Computed values

Q: What does r²SCAN, corrected for spin-orbit coupling give for NbFeSb (space group F-43m)?
A: The theoretical band gap is 0.74 eV.
As measured, it has a band gap of 0.41 eV (room-temperature FTIR reflectance).

Task: estimate the HSE06 result for ZnO (remark: the highest polar mode's).
Answer: TO phonon at Γ 396 cm⁻¹
Experimentally, it has a zone-centre TO phonon of 407 cm⁻¹ (wurtzite, E1 (E perpendicular to c)).